## WMoS2Te2 (P-6m2), -0.8% biaxial strain in the (0001) plane
rVV10 results
remark: without LO-TO splitting
top optical phonon: 412 cm⁻¹

## Al2LuScO6 (I-42m, No. 121)
r2SCAN results
remark: without LO-TO splitting
top optical phonon: 846 cm⁻¹

## SnZrPb2O6 (Fm-3m, No. 225)
SevenNet-0 (machine-learned potential) results
remark: without LO-TO splitting
top optical phonon: 781 cm⁻¹

## LiZnP (F-43m), +1% uniaxial strain along [001]
PBEsol results
remark: without LO-TO splitting
top optical phonon: 379 cm⁻¹
expt.: unstrained LiZnP (F-43m): highest zone-centre phonon 363 cm⁻¹ (Raman scattering)

## SnSi5C6 (P3m1, No. 156)
PBE results
remark: without LO-TO splitting
top optical phonon: 915 cm⁻¹

## VTi4CN4 (R3m, No. 160)
GFN1-xTB (tight binding) results
remark: without LO-TO splitting
top optical phonon: 545 cm⁻¹

## GeZn3O4 (P4/mmm)
PBEsol results
remark: without LO-TO splitting
top optical phonon: 468 cm⁻¹

## zircon-type lutetium orthovanadate
r2SCAN results
remark: without LO-TO splitting
top optical phonon: 922 cm⁻¹
expt.: highest zone-centre phonon 901 cm⁻¹ (Raman)

## Na2Mg3P2S (P4/mmm, No. 123)
r2SCAN results
remark: without LO-TO splitting
top optical phonon: 410 cm⁻¹

## B1 indium nitride, constrained to the ScN lattice
PET-OMat-S (machine-learned potential) results
remark: without LO-TO splitting
top optical phonon: 359 cm⁻¹
expt.: InN (F-43m): highest zone-centre phonon 457 cm⁻¹ (film, Raman scattering)

## HfK4CO6 (Imm2, No. 44)
CHGNet 0.3.0 (machine-learned potential) results
remark: without LO-TO splitting
top optical phonon: 1353 cm⁻¹

## Al2Ti (Cmmm, No. 65), +0.75% strain applied along the [001] axis
PET-OMat-S (machine-learned potential) results
remark: without LO-TO splitting
top optical phonon: 345 cm⁻¹

## ordered CdS0.5Se0.5 (P3m1, No. 156)
PBE results
remark: without LO-TO splitting
top optical phonon: 248 cm⁻¹

## gallium arsenide (GaAs), +4.5% strain applied along the [110] axis
PBE results
remark: without LO-TO splitting
top optical phonon: 251 cm⁻¹
expt.: unstrained GaAs (F-43m): highest zone-centre phonon 267.5 cm⁻¹ (zone-centre TO phonon)

## Fe2BiLaO6 (R3, No. 146)
MACE-MPA-0 (machine-learned potential) results
remark: without LO-TO splitting
top optical phonon: 539 cm⁻¹

## Sn4Cu4AsP3 (P-43m, No. 215)
MACE-MPA-0 (machine-learned potential) results
remark: without LO-TO splitting
top optical phonon: 174 cm⁻¹